Simulation summary

Li4Ba3As4 [Immm] was studied in r2SCAN, where its mean atomic volume equals 24 Å3/atom.
Within r2SCAN, Na2Li(NH2)3 [No. 84] is found to have a mean atomic volume of 9 Å3/atom.
thallium(I) hexafluorosilicate [No. 225] was studied in r2SCAN, where its mean atomic volume equals 17 Å3/atom.
AgZnGaS3 [No. 8] was studied in r2SCAN, where its mean atomic volume equals 21 Å3/atom.
Within r²SCAN+rVV10, Ba2SrTe3 [No. 164] is found to have a mean atomic volume of 41 Å3/atom.
Within r²SCAN+rVV10, Ba3AlP3 [No. 64] is found to have a mean atomic volume of 30 Å3/atom. In the lab, it shows a volume of 30.23 Å³/atom (200 K, diffraction).
Within r²SCAN+rVV10, Bi4As2S3 [P-3m1] is found to have a mean atomic volume of 26 Å3/atom.
Within r2SCAN, Pt2Sn3 [No. 194] is found to have a mean atomic volume of 22 Å3/atom. Experimentally, it has a volume of 21.08 Å³/atom (diffraction).
Sr4NiRe2O12 [R-3m] was studied in r²SCAN+U, where its mean atomic volume equals 12 Å3/atom. In experiments on it, the volume is 12.41 Å³/atom (diffraction).
Within r2SCAN, thorium(IV) phosphide [No. 220] is found to have a mean atomic volume of 23 Å3/atom. In the lab, it shows a volume of 22.72 Å³/atom (diffraction).
Within r2SCAN, NdNiP [P63/mmc] is found to have a mean atomic volume of 18 Å3/atom.
Within r2SCAN, α-magnesium pyrovanadate is found to have a mean atomic volume of 12 Å3/atom. Experiment gives Mg2V2O7 (P21/c) a volume of 11.74 Å³/atom (diffraction).
Within r2SCAN, SrNi2P2 [No. 139] is found to have a mean atomic volume of 17 Å3/atom.
LiNb13O33 [C2/m] was studied in r2SCAN, where its mean atomic volume equals 14 Å3/atom.
Within r²SCAN+rVV10, AuSeO3 [No. 2] is found to have a mean atomic volume of 15 Å3/atom.
Sr2Bi2O2Te3 [No. 12] was studied in r²SCAN+rVV10, where its mean atomic volume equals 28 Å3/atom.